tetragonal Ga₂HfZn in I4/mmm, no. 139 by GGA-PBEsol → ΔHf -0.36 eV/atom
rhombohedral GaSSi in R3̄m, no. 166, (0001) surface by r2SCAN+D4 → ionization potential (IP) 5.60 eV
monoclinic As₂O₂S in Pc, no. 7 by r2SCAN+rVV10 → shear modulus 9 GPa, Young's modulus (Y) 21 GPa
trigonal Ga₂Li₂Nb₂O₉ in P3̄c1, no. 165, (011̄3) surface by r²SCAN → E_surf 0.99 J m-2
cubic Co₃Mn in Fm3̄m, no. 225 by G0W0 from PBEsol → electron lifetime at 2 eV (G0W0 on PBEsol) 3.2 fs, electron IMFP at 2 eV from PBEsol-based G0W0 0.9 nm, electron IMFP at 5 eV from PBEsol-based G0W0 1.0 nm, quasihole lifetime at 2 eV from one-shot GW on top of PBEsol 2.9 fs, hole inelastic mean free path at 2 eV (G0W0 on top of PBEsol) 0.5 nm, majority/minority spin ratio of the hot-electron mean free path at 2 eV from one-shot GW on top of PBEsol 28.7
tetragonal Ba₃Bi₇K₄O₂₁ in P4/mmm, no. 123 by r2SCAN+rVV10 → photon-energy span of the optically clear window above the lowest-lying plasmon mode 0.34 eV, width of the spectral range with hyperbolic behavior 0.00 eV, chroma C* 6, CIE L* 39, a* (+ red, − green) -4, b* value -4
triclinic Cr₂O₁₀TiV₂ in P1̄, no. 2 by r2SCAN+U → shear modulus 56 GPa, Young's modulus (Y) 139 GPa
tetragonal copper(I) vanadate in I4̄2m, no. 121, (213) surface by r2SCAN+U (remark: perhaps lowered by a distortion) → E_surf 0.60 J m-2
orthorhombic Be₅CoNi₃ in Cmmm, no. 65 by r²SCAN → ΔHf -0.39 eV/atom
orthorhombic CsCuSiTe₃ in C222₁, no. 20 by r2SCAN+rVV10 → average volume per atom 33.6 A^3/atom
hexagonal AlBeY in P6̄m2, no. 187 by GGA-PBEsol → compression modulus 79 GPa
GeSi5As4 in C2/m, temperature: 300 by Boltzmann equation in PET-MAD, on a structure that the potential relaxed and DFT didn't → average κL at 300 K (MLIP, BTE) 19.77 W/m-K, lattice thermal conductivity (LTC) along the highest-LTC direction, MLFF-based BTE, 300 K 36.48 W/m-K, lattice thermal conductivity along the least conductive direction at 300 K (BTE, machine-learned potential) 3.52 W/m-K, anisotropy factor κ_lat(max)/κ_lat(min) at T = 300 K from the BTE with MLIP force constants 10.35, κL,avg (300 K, isotopically pure, BTE, MLIP) 20.25 W/m-K, mean relative phonon linewidth at 300 K (BTE, machine-learning potential) 0.40 %
tetragonal LaO₄Pa in I4₁/amd, no. 141 by HSE → ΔHf -3.82 eV/atom
Cu4CdZnO8 in P2/c by strained cells' levels (r2SCAN, without spin-orbit coupling) → deformation potential Ξ of the conduction band 1.2 eV
rhombohedral CSe₃Th₄ in R3̄m, no. 166 by r²SCAN → average volume per atom 24.5 A^3/atom
monoclinic Bi₄Cd in P2₁/c, no. 14 by r2SCAN+rVV10 → mass density 8.91 g cm⁻³, cohesive energy Ec 2.21 eV/atom, electronic density of states at the Fermi level N(EF) 0.13 per eV per atom
RuGaAl in P4/mmm by r²SCAN → ΔHf -0.56 eV/atom
MoF4 in I4/mmm by r2SCAN+U+rVV10 → ΔHf -2.66 eV/atom
GeB3 in Imma by HSE → calculated E_gap 2.33 eV
La9Al5S21 in R3, (01-12) surface by r²SCAN → E_surf 0.77 J m-2
C40 VSi2 in P6222 by r²SCAN (remark: the magnetic order is undecided) → total magnetic moment per atom 0.06 μB per atom
MnV3Cl8 in P-3m1, (0001) surface by r2SCAN+U+rVV10 → ionization potential (IP) 6.08 eV
trigonal As₂O₆Pb in P3̄1m, no. 162 by HSE → calculated E_gap 3.86 eV
hexagonal B₅BeTi₃ in P6̄2m, no. 189 by GGA-PBEsol → ρ(300 K) 7.5 μΩ·cm
monoclinic B₂Ni₂TaW in P2₁/m, no. 11 by r²SCAN → compression modulus 312 GPa
tetragonal Ga₈PdSc₂ in P4/mmm, no. 123 by r²SCAN → total magnetic moment per atom 0.00 μB per atom
rhombohedral GaSbTe₄Zn₄ in R3m, no. 160 by HSE06+D3 → average volume per atom 27.6 A^3/atom
monoclinic Ba₃H₂Si₄ in C2/c, no. 15, (110) surface by r²SCAN → E_surf 0.33 J m-2
beta-cristobalite-type germanium dioxide in I4̄2d, no. 122, temperature: 300 by Boltzmann equation in the hybrid HSE06 → average lattice thermal conductivity at 300 K (HSE06) 10.2 W/m-K, phonon thermal conductivity κph in the direction where it is lowest, from the Boltzmann equation with HSE06 at 300 K 8.01 W/m-K, lattice thermal conductivity anisotropy ratio κ_max/κ_min at 300 K (BTE, HSE06) 1.41, average phonon broadening relative to mode frequency at 300 K from the BTE with the HSE06 hybrid functional 1.84 %, relative coherence contribution to the lattice thermal conductivity at 300 K (BTE, HSE06) 1.98 % [expt.: GeO2 (P42/mnm): thermal conductivity = 52.9 W/(m K) (film, 1100 nm, along c, 300 K, time-domain thermoreflectance)]
orthorhombic AcO₄Ta in Pnma, no. 62 by r²SCAN → average volume per atom 14.2 A^3/atom
rhombohedral Fe₂H₁₃Mn₅ in R3, no. 146 by r²SCAN → total magnetic moment per atom 0.00 μB per atom
CuHgCdInS4 in I-4 by HSE → calculated E_gap 1.07 eV